Simulation summary

Calculations on AlAgTe2 (I-42d) with optB88-vdW yield a mean atomic volume of 32.0 Å3/atom. In experiments on it, the volume is 29.31 Å³/atom (diffraction).

Calculations on Tl2GeS (I-42d) with hybrid DFT (HSE06) yield a mean atomic volume of 30.2 Å3/atom.

With CHGNet 0.3.0 (machine-learned potential), we obtain for MoCs2OI5 (I4mm) (remark: not the ground state) a mean atomic volume of 45.0 Å3/atom.

Calculations on Ag2Ti (P4/nmm) with DFT (r2SCAN) yield a mean atomic volume of 17.2 Å3/atom.

With PET-OMat-S (machine-learned potential), we obtain for Ni5Ta (P-62m) a mean atomic volume of 11.8 Å3/atom.

Calculations on VGaO4 (I4_1/amd) (at 6 GPa) with DFT-PBEsol yield a mean atomic volume of 10.5 Å3/atom.

With rev-vdW-DF2, we obtain for Sr2Pt2In (Immm) a mean atomic volume of 25.4 Å3/atom. As measured, Sr2Pt2In (C2/c) has a volume of 24.86 Å³/atom (diffraction).

Calculations on Ga2Cu2TeS3 (C2) with DFT-PBEsol yield a mean atomic volume of 20.2 Å3/atom.

With DFT (r2SCAN), we obtain for InCuSTe (I2_12_12_1) a mean atomic volume of 25.5 Å3/atom.

Calculations on In2BiSbSe4 (P2/m) (+0.8% biaxial strain in the (001) plane) with DFT (r2SCAN) yield a mean atomic volume of 28.0 Å3/atom.

Calculations on wurtzite AlN (P63mc) (+1% uniaxial strain along [0001]) with revTPSS yield a mean atomic volume of 10.6 Å3/atom. As measured, unstrained AlN (P63mc) has a volume of 10.43 Å³/atom (diffraction).

With DFT (LDA), we obtain for Ag4CdCa (F-43m) a mean atomic volume of 18.9 Å3/atom.

Calculations on Ti2CoH2 (I4/mmm) with MS-PBEl yield a mean atomic volume of 9.7 Å3/atom.

With DFT (LDA), we obtain for MgTe (F-43m) (-1% uniaxial strain along [001]) a mean atomic volume of 33.0 Å3/atom. Measurements on unstrained MgTe (P63mc) find a volume of 32.42 Å³/atom (diffraction).

With Stillinger-Weber (force field), we obtain for Zn2Cd2SSe3 (P3m1) a mean atomic volume of 24.5 Å3/atom.

With DFT (r2SCAN), we obtain for NbRuAl2 (P4/mmm) a mean atomic volume of 15.0 Å3/atom.

With rev-vdW-DF2, we obtain for Sr3STe2 (I4/mmm) a mean atomic volume of 33.8 Å3/atom.

Calculations on InBiF4 (C2/c) with DFT-PBEsol yield a mean atomic volume of 19.8 Å3/atom.

With r2SCAN+SOC, we obtain for AlRhRu4Mo2 (R-3m) a mean atomic volume of 14.2 Å3/atom.

Calculations on Al4PtCo3 (R3) with DFT-PBEsol yield a mean atomic volume of 12.5 Å3/atom.

With MACE-MPA-0+D3(BJ) (machine-learned potential), we obtain for Cu3AgO2 (P2) a mean atomic volume of 13.8 Å3/atom.

With hybrid DFT (HSE06), we obtain for TeO2 (Fdd2) a mean atomic volume of 16.2 Å3/atom. As measured, TeO2 (P41212) has a volume of 14.70 Å³/atom (diffraction).

With DFT (r2SCAN), we obtain for Zn4SSeTe2 (Pmm2) a mean atomic volume of 20.6 Å3/atom.

Calculations on ZnCu2Mg (Fm-3m) with PET-OMAD-S (machine-learned potential) yield a mean atomic volume of 13.4 Å3/atom.

Calculations on ZrScAg8 (P4/m) with r2SCAN+SOC yield a mean atomic volume of 17.8 Å3/atom.

With PET-OMAD-S (machine-learned potential), we obtain for HfLa2MgO6 (R-3) a mean atomic volume of 13.2 Å3/atom.

With r2SCAN+D3(BJ), we obtain for PtS2 (P6_3mc) a mean atomic volume of 19.2 Å3/atom. Measurements on PtS2 (P-3m1) find a volume of 18.26 Å³/atom (diffraction).

Calculations on Mo2V3 (R-3m) with DFT-PBEsol yield a mean atomic volume of 13.8 Å3/atom.

Calculations on Ga2InN3 (P3m1) with SevenNet-l3i5 (machine-learned potential) yield a mean atomic volume of 13.1 Å3/atom.

Calculations on Na3TeF (Pm-3m) (-2.4% biaxial strain in the (001) plane) with DFT-PBEsol yield a mean atomic volume of 19.6 Å3/atom.

With SOGGA, we obtain for AlCuCoTi (Pmm2) a mean atomic volume of 12.7 Å3/atom.

Calculations on Ni4CoFeTa2 (Cmmm) with PET-OMat-S (machine-learned potential) yield a mean atomic volume of 12.4 Å3/atom.